DFT results

TaMnRh₂ in P4/mmm; DFT-PBEsol; density 12.77 g/cm³; mean distance to the nearest neighbour 2.654 Å; lattice constant a 2.881 Å; lattice constant c 20.76 Å; mean distance from the Ta site to its 12 nearest neighbours 2.806 Å
Cr₂GaC MAX phase, +2% strain applied along the [0001] axis; DFT-PBEsol; volume 10.8 Å³ per atom
Ta₂Co₃Al in P4/mmm; DFT-PBEsol; lowest optical phonon at the zone centre (negative if imaginary) 85.09 cm⁻¹
TaW₃S₅Te₃ in P3m1; rMS-RPBEl (remark: doubtful: it includes the strain energy of another functional's geometry); formation energy -0.46 eV per atom
MoAu5 in Cmmm; DFT-PBEsol (remark: not the ground state); lowest optical phonon at the zone centre (negative if imaginary) 70.41 cm⁻¹
Al8P5Sb3 in Amm2; DFT-r2SCAN; bulk modulus 74 GPa
Nb2Ti3V4 in P-3m1, +2% biaxial strain in the (0001) plane; PET-OMat-S (machine-learned potential); energy relative to the unstrained cell 6.998 meV/atom; mean in-plane stress, positive in tension 3.778 GPa
WZrTiSe₆ in Cm; r2SCAN+rVV10; density 6.544 g/cm³; mean distance to the nearest neighbour 2.566 Å; lattice constant a 18.46 Å; lattice constant b 3.543 Å; lattice constant c 6.183 Å; β of the conventional cell 90.12 °
Mg₂BeZn₂Te₅ in I4̄m2, -2.4% strain applied along the [110] axis; DFT-HSE06 (remark: doubtful: the cell may not be fully relaxed); volume 29.0 Å³ per atom
ordered Mg₀.₂₅Zn₀.₇₅Se₀.₅Te₀.₅ in Cmm2; DFT-HSE06; calculated smallest direct gap 2.074 eV; median energy of the optical transitions 5.918 eV
YScTa₂O₈ in I4̄, in the YLuTa₂O₈ lattice; DFT-PBEsol; hole mass (harmonic mean over directions) 1.921 m_e
NiIr₂Cu₃ in Pmmm; SevenNet-l3i5 (machine-learned potential); bulk modulus 185 GPa
C₁₂H₃₆Br₂P₄Tc in I4̄2m, pressurized to 1 GPa; rev-vdW-DF2; magnetic moment 0.02 μB per atom
TaCdI₄ in C2/m; revTPSS (remark: doubtful: a missing or small moment may come from starting with too little spin, or none); density of states within about 0.2 eV of the Fermi level 0.625 states/eV per atom
BeTl2TiTe4 in Fmm2; PET-OMat-S (machine-learned potential); formation energy -0.39 eV per atom
NpNi₂ in R3̄m; DFT (LDA); volume 13.3 Å³ per atom; vs expt.: NpNi2 (Fd-3m): volume 14.90 Å³/atom (diffraction)
ordered Cs₀.₅Rb₀.₅Te₀.₅Se₀.₅ in P3m1; PET-OMat-S (machine-learned potential); shear modulus (Hill average) 5.27 GPa; Young's modulus (Hill average) 13.62 GPa; elastic constant C11 21.05 GPa; elastic constant C12 11.74 GPa; elastic constant C13 5.58 GPa; elastic constant C33 14.33 GPa
La2SiO5 in C2/c, -1.5% biaxial strain in the (001) plane; DFT-PBEsol; hole mass (harmonic mean over directions) 2.181 m_e; energy relative to the unstrained cell 3.057 meV/atom; mean in-plane stress, positive in tension -1.963 GPa
Ti3CoPd2Ge3 in Amm2; PET-OMat-S (machine-learned potential) (remark: without LO-TO splitting); highest zone-center phonon 277 cm⁻¹
TaCr₇ in I4/mmm, pressurized to 6 GPa; TM; density of states within about 0.2 eV of the Fermi level 0.602 states/eV per atom
PdAu₂Zn₅ in I4/mmm, pressurized to 8 GPa; OFR2; density of states within about 0.2 eV of the Fermi level 0.210 states/eV per atom
MnFe₂Si₃ in Cmmm; r2SCAN+rVV10; density of states within about 0.2 eV of the Fermi level 0.433 states/eV per atom; spin polarisation near the Fermi level -44.16 %; largest spin moment on one atom 2.013 μB
Sr₂ZrIrO₆ in C2/m; DFT-r2SCAN; density of states within about 0.2 eV of the Fermi level 0.343 states/eV per atom; shear modulus (Hill average) 50.81 GPa; Young's modulus (Hill average) 139.3 GPa; largest spin moment on one atom 0.524 μB; Poisson's ratio (Hill average) 0.371; longitudinal speed of sound in a polycrystal 5.920 km/s
ordered BeGeP₁.₅Sb₀.₅ in C2; PET-MAD-S 1.6 (machine-learned potential); bulk modulus 76 GPa
Ca₄Sb₂S in I4̄2d, +0.5% (001) biaxial strain; HSE12s; calculated band gap 1.74 eV
SrMg3SnN4 in Cm; DFT-PBEsol (remark: doubtful); static dielectric constant 20.4
Cu3Li in Pm-3m; optB86b-vdW; calculated band gap 0.00 eV
RhRu7 in Fm-3m; DFT-PBEsol; formation energy 0.10 eV per atom
AuBSe₂ in I4̄2d; AM05; onset of strong absorption (10 per μm) 1.800 eV; reflectance at 589 nm 44.51 %; refractive index at 589 nm 4.465; extinction coefficient at 589 nm 1.523; refractive index at 193 nm 2.365; extinction coefficient at 193 nm 1.837
ordered PbHg₂S₀.₅Se₂.₅ in P3m1; TPSSh (remark: doubtful); onset of strong absorption (10 per μm) 1.928 eV; reflectance at 589 nm 30.02 %; refractive index at 589 nm 3.258; extinction coefficient at 589 nm 0.701; refractive index at 193 nm 1.896; extinction coefficient at 193 nm 1.442
Ag₃In₂ in P3̄m1; DFT-r2SCAN; formation energy -0.03 eV per atom
FePtPdCo in I-4m2; SOGGA; formation energy -0.08 eV per atom